Calculated properties

Formula, Space group, System, Functional, Remark, Result, experiment
Pb2ZrTiO6, Pmm2, (001) in-plane biaxial strain of -0.5%, GGA-PBEsol, -, ΔE vs. the undeformed cell 0.369 meV/atom; half-trace of the in-plane stress tensor (compression negative) -0.857 GPa, -
InGa3P4, Cm, (100) in-plane biaxial strain of +1.2%, GGA-PBE, doubtful: the cell isn't fully relaxed, reciprocal of the direction-averaged inverse hole effective mass 0.160 m_0; ΔE vs. the undeformed cell 3.227 meV/atom; half-trace of the in-plane stress tensor (compression negative) 1.865 GPa, -
ScInN2, P4/mmm, -, PET-MAD-S 1.6 (machine-learned potential), -, average volume per atom 12.0 Å^3/atom, -
Li2BiAsO6, R3, -, MACE-MPA-0 (machine-learned potential), -, modulus of rigidity (Hill average) 24.15 GPa; E_VRH 64.46 GPa; C11 192.9 GPa; C12 91.34 GPa; C13 7.19 GPa; C33 80.24 GPa, -
ZnCr2O4, I4_1/amd, (001) in-plane biaxial strain of +0.75%, PET-OMat-S (machine-learned potential), -, average volume per atom 11.0 Å^3/atom, "unstrained ZnCr2O4 (Fd-3m): volume 10.32 Å³/atom (298 K, diffraction)"
Cd2SeTe, P-4m2, -, r2SCAN+rVV10, doubtful: it includes the strain energy of another functional's geometry, structural energy difference relative to the R3m form -4.80 meV/atom, -
N-phase NaNbO3, -, -, DFT-LDA, doubtful: it includes the strain energy of another functional's geometry, structural energy difference relative to the Cmcm form -9.32 meV/atom, -
BaI2, P-3m1, -, PBEsol+D3(BJ), -, structural energy difference relative to the Pnma form 140.8 meV/atom, -
Zn2CrGe2, Imm2, -, BLYP, doubtful: it relaxed to a cell whose proportions differ from the given one's by over 8%, heat of formation 0.15 eV atom⁻¹, -
EuGaBi4, Pnma, -, PBE+U, -, "calculated lowest unoccupied minus highest occupied band energy on the Brillouin-zone sampling grid (can exceed the band gap, 0 if smaller than 0.1 eV) 0.00 eV", -
rutile TiO2, P42/mnm, +1% uniaxial strain along [100], GW (G₀W₀@PBE), -, calculated minimum vertical band gap 3.269 eV, "unstrained TiO2 (rutile, P42/mnm): smallest direct gap 3.2 eV"
BiI, Fm-3m, -, PBE+D3(BJ), -, average volume per atom 36.6 Å^3/atom, BiI (C2/m): volume 39.78 Å³/atom (diffraction)
MnPO4, Cmcm, (001) in-plane biaxial strain of +2%, r2SCAN meta-GGA, -, DOS near EF (about ±0.4 eV) 0.077 states/eV per atom; spin polarisation near the Fermi level 100 %; largest single-site spin moment (m_max) 3.767 Bohr magnetons, -
ScH2F, P4/mmm, -, PET-MAD-S 1.6 (machine-learned potential), -, average volume per atom 15.3 Å^3/atom, -
KErH2, P-3m1, -, r2SCAN meta-GGA, -, net spin moment 0.76 Bohr magnetons per atom, -
Sn2S3Se, P3m1, same cell size and shape as Zr2S3Se, r2SCAN+rVV10, -, calculated minimum vertical band gap 1.528 eV, -
KYSn2O6, Amm2, at 5 GPa, HSE06@PBE, -, calculated E_gap 3.58 eV, -
Ge9Si7, Pm, -, WC, doubtful: it includes the strain energy of another functional's geometry, heat of formation 0.02 eV atom⁻¹, -
Sr2TiVO6, P4/mmm, under +0.75% shear between [100] and [001], r2SCAN meta-GGA, -, net spin moment 0.10 Bohr magnetons per atom, -
MnFeCo3Ni3, P-4m2, (001) in-plane biaxial strain of +1.2%, DFT-LDA, -, net spin moment 1.27 Bohr magnetons per atom, -
Mg2SnSiO6, R3, +3.6% [0001] uniaxial strain, rigid-ion Morse (force field), -, average volume per atom 10.6 Å^3/atom, -
InGaS2, P-3m1, same cell size and shape as InGaSe2, HSE06 hybrid DFT, -, calculated minimum vertical band gap 1.356 eV, -
Cd2ZnS3, Imm2, -, Stillinger-Weber (force field), -, average volume per atom 23.0 Å^3/atom, -
InGaNSb, P3m1, -, GGA-PBEsol, -, heat of formation 0.10 eV atom⁻¹, -